According to MACE-MPA-0 (machine-learned potential), In5GaN5As (P3m1, no. 156) has a lowest zone-centre optic mode frequency (negative when imaginary) of 28.46 cm-1.
According to Stillinger-Weber (force field), Hg2Zn3CdSe6 (P1, no. 1) has a Hill shear modulus of 25.18 GPa, a Young's modulus E in the Hill approximation of 66.18 GPa, an ω_max(Γ) of the simulation cell of 316.4 cm-1, a mixing energy relative to HgZn2Se3 and HgCd2Se3 in the Cc structure of 4.348 meV atom⁻¹, a ν (Hill average) of 0.314 and a longitudinal wave velocity of the polycrystalline aggregate of 3.785 km/s.
According to DFT (r2SCAN), HgZnTe2 (I-42d) (at 4.5 GPa) has a mean atomic volume of 29.2 Å³/atom.
According to DFT (PBEsol), Al5AsSb4 (R3m) (at 1.5 GPa) (remark: without LO-TO splitting) has a maximum zone-center phonon frequency (no LO-TO splitting) of 363 cm-1.
At the HSE06+D3(BJ) level, ordered AlSe0.25S0.75 (Cm, no. 8) shows a mean atomic volume of 21.7 Å³/atom.
According to DFT (PBEsol), trigonal lithium niobate has a mean atomic volume of 10.5 Å³/atom. When LiNbO3 (R3c) is measured, the volume is 10.62 Å³/atom (293 K, diffraction).
At the DFT (r2SCAN) level, Mg3Zn2STe4 (Cm, no. 8) shows a mean atomic volume of 29.3 Å³/atom.
According to rigid-ion Morse (force field), Mg3ZnGe2O8 (P-3m1, no. 164) has a lowest zone-centre optic mode frequency (negative when imaginary) of 28.30 cm-1.
At the HSE03 level, LaMn2Ge2N (Cmmm, no. 65) (+2% biaxial (001) strain at constant perpendicular cell length) shows a DOS within ~0.4 eV of E_F of 0.415 states/eV per atom, a largest atomic spin magnetic moment of 3.898 Bohr magnetons, a strain energy E_s of 7.955 meV atom⁻¹ and a mean in-plane stress σ_∥ (positive = tensile) of 3.581 GPa.
According to hybrid DFT (HSE06), MgMnP (P4/nmm) has a net spin moment of 1.33 μ_B/atom.
According to HISS, ZrPt (Pmma, no. 51) has a DOS within ~0.2 eV of E_F of 0.552 states/eV per atom and a Fermi velocity averaged over the Fermi surface of 5.183 10⁵ m/s.
According to DFT (PBEsol), In3P2Sb (P-4m2, no. 115) has a C44 of 33.85 GPa, a ν (Hill average) of 0.301, a Vickers hardness (empirical model) of 3.953 GPa, a longitudinal wave velocity of the polycrystalline aggregate of 4.213 km/s, a transverse wave speed c_T in a polycrystalline solid of 2.249 km/s and a θ_D from the mean sound velocity of 245.6 K.
At the DFT (r2SCAN) level, La4O4TeS (Cmmm, no. 65) shows a mean atomic volume of 21.2 Å³/atom.
At the MACE-MPA-0 (machine-learned potential) level, ordered Zn0.5Cd0.5O (P4/mmm, no. 123) (remark: without LO-TO splitting) shows a maximum zone-center phonon frequency (no LO-TO splitting) of 452 cm-1.
According to DFT (LDA), VCoGe (F-43m) has an electron effective mass of 0.36 m_0.
At the SG4 level, potassium hexafluorostannate (P-31m, no. 162) shows a static dielectric constant ε_0 of 5.3.
At the DFT (PBEsol) level, GeSiC (Imm2, no. 44) (uniaxial strain ∥ [100]: +3%) (remark: without LO-TO splitting) shows a maximum zone-center phonon frequency (no LO-TO splitting) of 647 cm-1.
At the DFT (PBEsol) level, Pt3Cd (P-6m2, no. 187) shows a resistivity ρ at 300 K of 15.0 μΩ-cm.
According to DFT (r2SCAN), Y6CrIn2N3 (C2/m) has a mean atomic volume of 20.9 Å³/atom.
According to DFT (PBEsol), ScHfN (P-6m2, no. 187) has a lowest zone-centre optic mode frequency (negative when imaginary) of 45.00 cm-1.
According to DFT (PBEsol), sodium metaborate (I-42d, no. 122) has a lowest zone-centre optic mode frequency (negative when imaginary) of 164.2 cm-1.
At the DFT (PBEsol) level, Ta7Al (Cmmm, no. 65) shows a bulk elastic modulus of 193 GPa.
At the DFT (PBEsol) level, CaMg2AsBi (P3m1, no. 156) (remark: doubtful) shows a mean electronic dielectric constant ε_∞ of 11.77, an orientation-averaged phonon thermal conductivity at 300 K of 2.958 W/(m·K), a lattice thermal conductivity perpendicular to the c axis at 300 K of 2.876 W/(m·K), a lattice contribution to the c-axis thermal conductivity at 300 K of 3.123 W/(m·K), a mean κ_lat of the monoisotopic crystal at T = 300 K of 2.969 W/(m·K) and a static refractive index n(0) averaged over directions of 3.430.
At the hybrid DFT (HSE06) level, HfRu2In (P4/mmm, no. 123) shows a calculated energy band gap of 0.00 eV.